DFT results

We ran HSE on Bi2FeAlO6 (R-3) and found that its theoretical E_g is 2.89 eV.
When ε-Ti2N (P42/mnm) (-3% uniaxial strain along [100]) is calculated with DFT-LDA, the volume per atom is 11.7 Å^3/atom. Experimentally, unstrained Ti2N (P42/mnm) has a volume of 12.37 Å³/atom (diffraction).
We ran GGA-PBEsol on hexagonal lanthanum sesquioxide (P-3m1) (remark: without LO-TO splitting) and found that its highest optical phonon frequency at Γ is 439 cm⁻¹. Experimentally, La2O3 (P-3m1) has a highest zone-centre phonon of 408 cm⁻¹ (single crystal, Raman spectroscopy).
We ran SCC-DFTB (tight binding) on elemental silicon-III (biaxial ε_∥ = -1.5%, (001) plane) (remark: without LO-TO splitting) and found that its highest optical phonon frequency at Γ is 479 cm⁻¹. In the lab, unstrained Si (Fd-3m) shows a highest zone-centre phonon of 520.9 cm⁻¹ (Raman).
When Ni2Pt2SiGe3 (Pm) is calculated with GGA-PBEsol, the enthalpy of formation is -0.49 eV/atom.
We ran r2SCAN+rVV10 on TiP (P63/mmc) (remark: doubtful: it includes the strain energy of another functional's geometry) and found that its enthalpy of formation is -1.32 eV/atom. Experimentally, it has a formation enthalpy of -282.8 kJ/mol (298 K).
When MoHfO5 (Pm) (-3% axial strain in the [100] direction) is calculated with GGA-PBE, the lattice parameter a is 3.845 Å, the lattice constant b is 3.801 Å, the length of lattice vector c is 6.661 Å, the volumetric mass density is 6.115 g/cm3, the mean nearest-neighbor separation is 1.891 Å and the distance from molybdenum to the closest atom in its first coordination shell is 1.768 Å.
We ran MACE-MPA-0 (machine-learned potential) on orthorhombic lithium copper vanadate (biaxial ε_∥ = -4.5%, (010) plane) and found that its strain energy per atom is 20.48 meV/atom and its ⟨σ_∥⟩ (tension positive) is -7.171 GPa.
When Ta2CGe (R-3m) (on the lattice of Ta2CSi) is calculated with r²SCAN, the electronic density of states near the Fermi level (within about 0.2 eV) is 0.549 states/eV per atom and the avg. Fermi velocity v_F is 5.973 10⁵ m/s.
We ran rigid-ion Morse (force field) on B1 magnesium monoxide (biaxial ε_∥ = -2.4%, (001) plane) and found that its volume per atom is 9.2 Å^3/atom. Experimentally, unstrained MgO (Fm-3m) has a volume of 9.34 Å³/atom (296 K, diffraction).
We ran vdW-DF-cx on NbTiSr2O6 (P4/mmm) and found that its volume per atom is 12.5 Å^3/atom.
When LiAg3Cl2Br2 (R-3m) (at 1 GPa) is calculated with GFN1-xTB (tight binding), the theoretical E_g is 1.92 eV.
When W2CdMgO8 (P2) is calculated with GGA-PBE, the m_h* (harmonic average over directions) is 2.216 m_e.
When Hg6Zn2SeSTe6 (R3m) is calculated with Stillinger-Weber (force field), the second-order elastic constant C44 is 15.24 GPa, the ν_VRH is 0.347, the longitudinal wave velocity of the polycrystalline aggregate is 3.052 km s⁻¹, the polycrystalline transverse sound velocity is 1.479 km s⁻¹ and the Debye temperature from elastic constants is 158.6 K.
We ran PET-OMAD-S (machine-learned potential) on SbBN2 (P3m1) and found that its second-order elastic constant C11 is 366.4 GPa, its second-order elastic constant C12 is 168.1 GPa, its second-order elastic constant C13 is 26.23 GPa, its second-order elastic constant C33 is 174.7 GPa and its second-order elastic constant C44 is -28.32 GPa.
When B2AlN3 (P3m1) is calculated with HSE, the theoretical minimum vertical band gap is 5.630 eV.
When AgW (Pm-3m) (at 4 GPa) is calculated with r²SCAN, the volume per atom is 16.1 Å^3/atom.
When β-ZnNi (Pm-3m) is calculated with GGA-PBEsol (remark: without LO-TO splitting), the highest optical phonon frequency at Γ is 252 cm⁻¹.
When NbTa2PO10 (Pmm2) is calculated with r²SCAN, the m_h* (harmonic average over directions) is 2.671 m_e.
We ran optB88-vdW on PbSiC2 (R3m) and found that its volume per atom is 14.7 Å^3/atom.
We ran GGA-PBEsol on NiCoSi4 (P4/nmm) ([001]–[100] shear strain: +3.6%) and found that its electronic density of states near the Fermi level (within about 0.4 eV) is 0.204 states/eV per atom, its strain energy per atom is 5.667 meV/atom and its τ is 3.801 GPa.
We ran Stillinger-Weber (force field) on Zn3CdS3Se (Pm) ((001) in-plane biaxial strain of +1.5%, no out-of-plane cell relaxation) and found that its strain energy per atom is 5.330 meV/atom and its ⟨σ_∥⟩ (tension positive) is 2.536 GPa.
When Ge3Si (R3m) is calculated with GGA-PBEsol, the volume per atom is 22.3 Å^3/atom.
When AsTe (Fm-3m) is calculated with GGA-PBE, the enthalpy of formation is 0.09 eV/atom.